tetragonal Mg4Hg11CrS16 (I-42m, no. 121) | r2SCAN+rVV10 | V/N: 24 Å^3/atom
monoclinic MgHg2Te3 (Cc, no. 9) | r2SCANh | V/N: 35 Å^3/atom
orthorhombic BaSr11Cu12Sc12Se36 (Imm2, no. 44) | r2SCAN meta-GGA | V/N: 23 Å^3/atom
monoclinic NiFe8Ga7Te8O48 (C2, no. 5) | HSE06 hybrid DFT | V/N: 10 Å^3/atom
Mg24Zn4Ni3GeO32 (I4/mmm) | r2SCAN+U | V/N: 9 Å^3/atom
Mo3N2 (R-3m) | r2SCAN+rVV10 | V/N: 11 Å^3/atom
triclinic Si8Se7S (P-1, no. 2) | r2SCAN+D4 | V/N: 22 Å^3/atom
tetragonal MgPd2Au (I4/mmm, no. 139) | r2SCAN meta-GGA | V/N: 16 Å^3/atom
tetragonal CaSb2S2F4 (I4/mmm, no. 139) | r2SCAN meta-GGA | V/N: 16 Å^3/atom
tetragonal Pt2CuSn (I4/mmm, no. 139) | r2SCAN meta-GGA | V/N: 16 Å^3/atom
zinc-blende magnesium selenide (F-43m, no. 216) | r2SCAN+rVV10 | V/N: 26 Å^3/atom
trigonal LuYO2(O2) (P3m1, no. 156) | r2SCAN+rVV10 | V/N: 13 Å^3/atom
trigonal K16Na16PbO3(TeO3)15 (P3, no. 143) | r2SCAN meta-GGA | V/N: 18 Å^3/atom
BaAg2SnS4 (I222) | r2SCAN meta-GGA | V/N: 25 Å^3/atom; vs expt.: volume = 24.78 Å³/atom (diffraction)
monoclinic CePt2In2 (P21/m, no. 11) | r2SCAN+rVV10 | V/N: 21 Å^3/atom
α-PbO2-type tin dioxide (Pbcn, no. 60) | r2SCANh | V/N: 12 Å^3/atom; vs expt.: SnO2 (P42/mnm): volume = 11.92 Å³/atom (diffraction)
hexagonal Nd6OsTe2 (P-62m, no. 189) | r2SCAN meta-GGA | V/N: 29 Å^3/atom
orthorhombic LiSi2N3 (Cmc21, no. 36) | HSE06 hybrid DFT | V/N: 10 Å^3/atom
trigonal YbMn2Sb2 (P-3m1, no. 164) | r2SCAN meta-GGA | V/N: 26 Å^3/atom; vs expt.: volume = 26.35 Å³/atom (diffraction)
hexagonal LuPdIn (P-62m, no. 189) | r2SCAN meta-GGA | V/N: 21 Å^3/atom
hexagonal Hf2InN (P63/mmc, no. 194) | DFT-LDA | V/N: 16 Å^3/atom
LaNbSi (P4/nmm) | r2SCAN meta-GGA | V/N: 23 Å^3/atom
hexagonal Th2Mg3Cd (P63/mmc, no. 194) | r2SCAN+rVV10 | V/N: 25 Å^3/atom
Li2SnN2 (I-42d) | r2SCAN meta-GGA | V/N: 12 Å^3/atom
monoclinic CdSe2O5 (C2/c, no. 15) | r2SCAN meta-GGA | V/N: 15 Å^3/atom; vs expt.: volume = 14.89 Å³/atom (298 K, diffraction)
monoclinic Ta11RuSi24 (C2, no. 5) | DFT (PBEsol) | V/N: 14 Å^3/atom
monoclinic BiIrO4 (C2/c, no. 15) | r2SCAN meta-GGA | V/N: 12 Å^3/atom
Cu2HgGeTe3S (Cm) | r2SCAN meta-GGA | V/N: 26 Å^3/atom
orthorhombic Rh3Zn2Si (Cmmm, no. 65) | r2SCAN meta-GGA | V/N: 13 Å^3/atom
monoclinic CoNiSb6 (C2/m, no. 12) | r2SCAN+rVV10 | V/N: 23 Å^3/atom
CsTlO2 (P63/mmc) | r2SCAN meta-GGA | V/N: 18 Å^3/atom
orthorhombic BiIn2Te3 (Immm, no. 71) | r2SCAN meta-GGA | V/N: 32 Å^3/atom